DFT results

Compound	Symmetry	System	Method	Remark	Result	experimental value
arsenic-doped WSe$_{2}$ with a dopant concentration of 10^19.7 cm⁻³, annealed at 425 °C after growth at 1100 °C, an anion share of 0.15 and a hydrogen partial pressure of 10^−3.5 bar	-	-	VASP (PBEsol with hybrid band edges)	-	log10 of the holes per cm³ 18.46; acceptor level 0.189 eV; log10 of the compensating charge per cm³ 12.05; supersaturation -0.0828 eV	-
GdSBr	Pmmn, #59	-	r²SCAN	-	magnetisation μ0M in r2SCAN 0.00 T	-
Li3Sc(BO3)2	P21/c	-	r²SCAN	-	volume 9.6 Å³/atom	volume 9.69 Å³/atom (293 K, diffraction)
Sc dissolved in Rh at 600°C under −0.8 GPa	-	-	VASP (PBE)	positive pressure is hydrostatic tension	solute-vacancy binding energy 0.105 eV; exchange barrier 0.614 eV; solute's relaxation volume 4.54 Å³; log10 of the solute's D in cm²/s -19.72	-
CdTlNaF$_{6}$	I4mm, #107	-	r²SCAN	-	magnetic moment 0.00 μB/atom	-
HfNa$_{2}$I$_{6}$	R-3, #148	-	r²SCAN+rVV10	-	density 4.86 g/cm³; energy above competing phases -7 meV/atom; cohesive energy 3.19 eV/atom	-
LiYPtSn	F-43m	-	r²SCAN	-	magnetic moment 0.00 μB/atom	-
ZnMg$_{4}$O$_{5}$	I4/m, #87	-	HSE	-	calculated band gap 5.21 eV	-
Tl8Sm7InSe16	C2/m	-	r²SCAN+rVV10	4f moments left out	magnetic moment 0.00 μB/atom	-
Tm2Ni4ZnIn	Pmm2	-	GGA-PBEsol	-	formation energy -0.47 eV/atom	-
YNa$_{3}$Cl$_{6}$	Fddd, #70	-	r²SCAN+rVV10	-	density 2.38 g/cm³; cohesive energy 3.92 eV/atom	-
Bi$_{4}$ThNa	Cmcm, #63	-	r²SCAN+rVV10	-	density 9.75 g/cm³; cohesive energy 3.38 eV/atom; states at Fermi level 0.517 per eV per atom	-
Tl2ThF6	P-62m	-	r²SCAN	-	formation energy -3.35 eV/atom	-
CdCl$_{2}$	C2/m, #12	-	r²SCAN+D4	-	density 4.08 g/cm³; energy above competing phases 11 meV/atom	CdCl2 (rhombohedral, R-3m): density 4.08 g/cm³ (298 K)
Cl–Si(O)–Si–Br dimer at a strain of +0.72%	-	-	r²SCAN ΔSCF with a full core hole	-	Si 2p shift of the right atom 0.71 eV	-
AlNiPt$_{2}$	I4/mmm, #139	-	r²SCAN	-	lead of parallel spins over the best other order -19 meV per magnetic atom	-
GaO(OH)	R3m	-	HSE	-	calculated least direct gap 5.80 eV	GaO(OH) (Pnma): band gap 5.27 eV (film)
CuAlO2, doped with 10^20.53 cm⁻³ Mg, grown at 410 °C with anion share 0.62 and copper share 1 and 10^−1 bar of hydrogen, annealed at 410 °C	-	-	our DFT code (r²SCAN)	hydrogen from H2 or its compound with the anion, whichever gives it the lower chemical potential; an upper limit	log10 of the compensating charge per cm³ 12	-
Pt$_{5}$SbP	P4/mmm, #123	-	r²SCAN	-	formation energy -0.27 eV/atom	-
matlockite-type BaBrF	P4/nmm	-	HSE	-	calculated band gap 6.07 eV	optical gap 7.6 eV (excitation spectrum threshold)
beryllium-doped GaSe with a dopant concentration of 10^17 cm⁻³, grown at 650 °C and anion share 1	-	-	VASP (PBEsol)	-	log10 of the holes per cm³ 16.78; log10 of the compensating charge per cm³ 15.2; supersaturation -0.0810 eV	-
Cu2ZrGa	Fm-3m	(111) surface	GGA-PBE	-	surface energy 1.55 J/m2	-
YCI	C2/m, #12	-	r²SCAN+rVV10	-	calculated band gap 0.00 eV	band gap 0 eV (a metal, no gap)
MnCuO$_{2}$	C2/m, #12	-	r²SCAN+U	-	largest atomic moment 3.39 μB; magnetisation 0.00 T; lead of parallel spins over the best other order -26 meV per magnetic atom	ordered moment 3.03 μB (for Mn, roughly, at 4 K, by neutron diffraction, on a powder)
DySiTe$_{3}$	P-31m, #162	$\mathrm{H_{i}}$ center	r²SCAN	4f moments left out	binding energy of one added H atom -0.75 eV; volume that one added H atom takes up 18.8 Å³; change of the cell's net moment with one H atom added 0.00 μB	-
tantalum-doped MoS$_{2}$ containing 10 mol% WS$_{2}$, with a dopant concentration of 10^20.6 cm⁻³, after growth in 10^−2 bar of hydrogen at 800 °C and anion share 0.7 followed by annealing at 500 °C	-	-	VASP (PBEsol with hybrid band edges)	hydrogen from H2 or its compound with the anion, whichever gives it the lower chemical potential; in holes, at the solubility limit	log10 of the doping limit per cm³ 19.85	-
ScIrB4	P-6m2	-	r²SCAN	-	volume 9.9 Å³/atom	-
boron-doped silicon with a dopant concentration of 10^18 cm⁻³, grown at 650 °C under a hydrogen partial pressure of 10^−2 bar and subsequently annealed at 375 °C	-	-	VASP (PBEsol with hybrid band edges)	-	log10 of the holes per cm³ 17.95; acceptor level 0.0274 eV; log10 of the solubility per cm³ 18.58; supersaturation -0.190 eV	-
SbO$_{5}$As	C2/c, #15	-	r²SCAN	-	formation energy -1.38 eV/atom	-
BiLiF$_{6}$	R-3, #148	-	r²SCAN+rVV10	-	hole mass in the heaviest direction 12.83 mₑ; holes' distance to the next band at their edge 0.14 eV; electrons' least distance to the next band, among the states near their edge 5.00 eV; holes' least distance to the next band, among the states near their edge 0.00 eV	-
(11-20)-oriented Ga$_{3}$Tc$_{2}$Zr$_{3}$B surface	P6$_{3}$/mcm, #193	-	r²SCAN	-	work function 3.98 eV	-
CoMnCa$_{2}$Si$_{2}$	P-4m2, #115	-	r²SCAN	the magnetic order is undecided	magnetic moment 0.35 μB/atom	-